{"formula": "PbSb2Se2Te2", "case": "2D slab", "xc": "LDA", "remark": "doubtful", "ionization potential (IP) [eV]": 5.55}
{"formula": "monoclinic TiC3O8", "sg": "C2/m", "xc": "PBE", "remark": "doubtful", "lattice parameter along the a axis [Å]": 10.01, "unit cell dimension c [Å]": 4.975, "angle β between the conventional lattice vectors a and c [deg]": 94.59}
{"formula": "tetragonal BaMg3Al2Nb2O12", "sg": "I4mm", "xc": "r2SCAN", "conduction-band effective mass [m_e]": 0.61}
{"formula": "tetragonal Fe2ZrSi2", "sg": "I4/mmm", "case": "-2.4% isotropic strain within the (001) plane", "xc": "MACE-MPA-0 (machine-learned potential)", "energy relative to the unstrained structure [meV/atom]": 5.185, "average in-plane normal stress (+ tensile, − compressive) [GPa]": -2.608}
{"formula": "L12-ordered Au3Cu", "case": "+2% uniaxial deformation along [001]", "xc": "r2SCAN", "lowest zone-center optical phonon frequency (negative if imaginary) [cm^-1]": 75.89}
{"formula": "tetragonal PbVO2S", "sg": "P4/mmm", "case": "pressure: 6 GPa", "xc": "BLYP", "N(E) within ~0.2 eV of EF [states/eV per atom]": 0.320, "electron spin polarization in an energy window around EF [%]": 71.95, "highest spin magnetic moment among all atomic sites [Bohr magnetons]": 1.016}
{"formula": "rhombohedral ordered Sn0.5Ge0.5Te", "sg": "R-3m", "xc": "HSE03", "calculated bandgap [eV]": 0.40}
{"formula": "wurtzite MgS", "sg": "P63mc", "xc": "GW (G₀W₀@PBE)", "calculated bandgap [eV]": 5.12}
{"formula": "hexagonal LiAlPCl", "sg": "P6_3mc", "xc": "PET-MAD-S 1.6 (machine-learned potential)", "cell volume per atom [Å3/atom]": 23.0}
{"formula": "orthorhombic indium monoantimonide", "sg": "Immm", "case": "-1.5% isotropic strain within the (100) plane", "xc": "PBEsol", "cell volume per atom [Å3/atom]": 26.0, "experimental value": "unstrained InSb (F-43m): volume = 34.12 Å³/atom (diffraction)"}
{"formula": "monoclinic trititanium pentaoxide", "sg": "C2/m", "case": "-0.5% isotropic strain within the (100) plane", "xc": "PBEsol", "cell volume per atom [Å3/atom]": 10.6, "experimental value": "unstrained Ti3O5 (C2/m): volume = 10.93 Å³/atom (diffraction)"}
{"formula": "orthorhombic NiAgCuIn", "sg": "Pmmm", "xc": "SevenNet-0 (machine-learned potential)", "G_VRH [GPa]": 26.74, "E_Hill [GPa]": 74.54, "Poisson's ratio from the Hill-averaged bulk and shear moduli": 0.394, "longitudinal sound velocity vl (polycrystalline) [km/s]": 4.035, "speed of sound (shear waves, polycrystal) [km/s]": 1.689, "Debye temperature ΘD from the average sound velocity [K]": 229.2}
{"formula": "cubic perovskite calcium titanium trioxide", "xc": "PW91", "cell volume per atom [Å3/atom]": 11.7, "experimental value": "CaTiO3 (Pnma): volume = 11.18 Å³/atom (diffraction)"}
{"formula": "trigonal ordered Cd0.5Zn0.5Se", "sg": "P3m1", "case": "fixed CdZnS2 cell", "xc": "r2SCAN", "harmonic average of the effective mass of holes over crystal directions [m_e]": 0.362}
{"formula": "tetragonal ordered Na2S0.5Se0.5", "sg": "P4/mmm", "case": "-2% isotropic strain within the (001) plane", "xc": "AM05", "conduction-band effective mass [m_e]": 0.27}
{"formula": "In4AlGaTe6", "case": "sheet", "xc": "HSE06@PBE", "remark": "doubtful", "ionization potential (IP) [eV]": 5.80}
{"formula": "tetragonal PdAuAg6", "sg": "P4/mmm", "case": "under biaxial strain of -2.4% in the (001) plane, other dimensions fixed", "xc": "EAM (force field)", "energy relative to the unstrained structure [meV/atom]": 16.24, "average in-plane normal stress (+ tensile, − compressive) [GPa]": -7.140}
{"formula": "monoclinic HfZrSi2O8", "sg": "Pm", "xc": "B3LYP", "calculated bandgap [eV]": 6.59}
{"formula": "tetragonal Sc2AgCu", "sg": "P4mm", "case": "fixed Ti2AgCu cell", "xc": "PBE", "N(E) within ~0.2 eV of EF [states/eV per atom]": 0.940, "average vF [10⁵ m/s]": 1.712}
{"formula": "vacancy-ordered double perovskite cesium palladium(IV) bromide", "sg": "Fm-3m", "xc": "HSEsol", "calculated direct gap Eg,dir [eV]": 1.572}
{"formula": "orthorhombic Ba2ZrTiO6", "sg": "Amm2", "case": "under biaxial strain of +2% in the (100) plane, other dimensions fixed", "xc": "HSEsol", "calculated bandgap [eV]": 4.37, "experimental value": "unstrained Ba2ZrTiO6 (alloy, Pm-3m): band gap = 3.3 eV (diffuse reflectance)"}
{"formula": "Zr5Al2C3", "sg": "R-3m", "case": "-0.8% uniaxial strain along [0001]", "xc": "PBEsol", "lattice parameter along the a axis [Å]": 3.308, "unit cell dimension c [Å]": 51.02, "ρ [g cm⁻³]": 5.626, "mean nearest-neighbour distance [Å]": 2.421, "minimum first-shell coordination distance d_min of C [Å]": 2.240, "longest C bond length in the first coordination shell [Å]": 2.366}
{"formula": "Ca3AsSb", "sg": "Pmm2", "case": "+1% biaxial strain in the (001) plane", "xc": "LAK", "cell volume per atom [Å3/atom]": 37.7}
{"formula": "hexagonal Hf6BiSb", "sg": "P-6m2", "xc": "RPBE", "cell volume per atom [Å3/atom]": 22.9}